Computed values

Compound; Symmetry; System; Theory; Remark; Maximum zone-center phonon frequency (no LO-TO splitting) [1/cm]; lab value
orthorhombic Ge2ZrTiO6; Pmm2; -; DFT-PBE; without LO-TO splitting; 824; -
trigonal InGaN2; P3m1; -; DFT-PBEsol; without LO-TO splitting; 647; -
orthorhombic AgAlO2; Pna2_1; -; DFT-PBEsol; without LO-TO splitting; 851; AgAlO2 (3-layer polytype, R-3m): highest zone-centre phonon 711 cm⁻¹ (powder, Raman)
trigonal LaBiSc2O6; P-3m1; -; MACE-MPA-0 (machine-learned potential); without LO-TO splitting; 620; -
NbP; P-6m2; -; DFT-PBEsol; without LO-TO splitting; 368; NbP (non-centrosymmetric body-centred tetragonal (NbAs type), I41md): highest zone-centre phonon 389.2 cm⁻¹ (single crystal, 300 K, polarized micro-Raman)
PdPt2; P-3m1; -; DFT-PBEsol; without LO-TO splitting; 200; -
monoclinic Na2Ni3P2Cl2; C2/c; -; PET-OMat-S (machine-learned potential); without LO-TO splitting; 424; -
wurtzite AlP; P63mc; -; LAK; without LO-TO splitting; 447; -
trigonal ZrS2; P-3m1; -; DFT (LDA); without LO-TO splitting; 326; highest zone-centre phonon 332.7 cm⁻¹ (1T trigonal (phase I), powder, Raman scattering)
orthorhombic KMgHBr2; Pmmm; -; DFT-PBEsol; without LO-TO splitting; 1340; -
orthorhombic In3AsSb2; Imm2; +1.5% strain along [100], no Poisson relaxation; DFT-PBEsol; without LO-TO splitting; 201; -
cubic In4As3P; P-43m; -; SCAN; without LO-TO splitting; 295; -
monoclinic KH2PO3S; Cm; -; DFT-PBEsol; without LO-TO splitting; 2271; -
monoclinic Cu2In2S3Se; C2; -; DFT-PBE; without LO-TO splitting; 292; -
ω-Ti; -; +1% strain along [11-20], no Poisson relaxation; DFT-PBE; without LO-TO splitting; 216; -
orthorhombic TaW; Cmmm; uniaxially strained by +3% along [100]; PET-OMAD-S (machine-learned potential); without LO-TO splitting; 192; -
wurtzite AlAs; P63mc; on the lattice of GaAs; DFT-r2SCAN; without LO-TO splitting; 370; unstrained AlAs (zinc blende, F-43m): highest zone-centre phonon 363 cm⁻¹ (Raman)
orthorhombic Pb2ZrTiO6; Imm2; -; DFT-PBEsol; without LO-TO splitting; 798; -
cubic K2GaBO4; F-43m; at 2.5 GPa; PET-OMAD-S (machine-learned potential); without LO-TO splitting; 1044; -
tetragonal RhPtAl2; P4/mmm; under biaxial strain of -2.25% in the (001) plane; DFT-PBE; without LO-TO splitting; 363; -
trigonal In2AlAsSb2; P3m1; at 4 GPa; SevenNet-l3i5+D3(BJ) (machine-learned potential); without LO-TO splitting; 375; -
tetragonal Li12ReMoN8; P-4m2; -; PET-OMat-S (machine-learned potential); without LO-TO splitting; 848; -
diamond-cubic Ge; Fd-3m; -; GFN1-xTB (tight binding); without LO-TO splitting; 228; highest zone-centre phonon 301 cm⁻¹ (diamond type, Raman scattering)
trigonal Au3CdSn; P3m1; -; SevenNet-0 (machine-learned potential); without LO-TO splitting; 129; -
ZnIn2S2Se2; Cmm2; -; DFT-PBE; without LO-TO splitting; 296; -
tetragonal LaYAl2O6; I-42m; -; SevenNet-0 (machine-learned potential); without LO-TO splitting; 736; -
HfNI; -; sheet, +2% in-plane biaxial strain; PET-OMat-S+D3(BJ) (machine-learned potential); without LO-TO splitting; 667; -
CdZnIn4O8; F-43m; -; DFT-PBEsol; without LO-TO splitting; 615; -
hexagonal NaFeN; P6_3mc; under biaxial strain of -1% in the (10-10) plane; PET-OMat-S+D3(BJ) (machine-learned potential); without LO-TO splitting; 641; -
tetragonal Mn3Rh3Sn2; P4mm; -; PET-OMat-S (machine-learned potential); without LO-TO splitting; 229; -
cubic Sr3PCl3; Pm-3m; -; DFT-PBEsol; without LO-TO splitting; 226; -
tetragonal CsRb3Cl2Br2; I4/mmm; -; DFT (LDA); without LO-TO splitting; 140; -